* K2NiF4-type Ba2ZrO4: DFT (r2SCAN) volume 17 Å³ per atom [experimental value: volume 17.16 Å³/atom (diffraction)]
* neodymium iron oxide Nd3FeO6 (#36): hybrid DFT (HSE06) volume 15 Å³ per atom
* spinel MnV2O4: DFT (r2SCAN) volume 11 Å³ per atom [experimental value: volume 11.04 Å³/atom (diffraction)]
* SiS (#36): r²SCAN+D4 volume 22 Å³ per atom
* hafnium titanium tin oxide Hf3TiSn4O12 (#6): DFT (r2SCAN) volume 14 Å³ per atom
* Sc5Sn3 intermetallic (#193): DFT (r2SCAN) volume 23 Å³ per atom [experimental value: volume 22.85 Å³/atom (diffraction)]
* rubidium silver selenide RbAg5Se3 (#125): r²SCANh volume 23 Å³ per atom [experimental value: volume 22.83 Å³/atom (diffraction)]
* Ta5Nb2 intermetallic (#139): DFT (r2SCAN) volume 18 Å³ per atom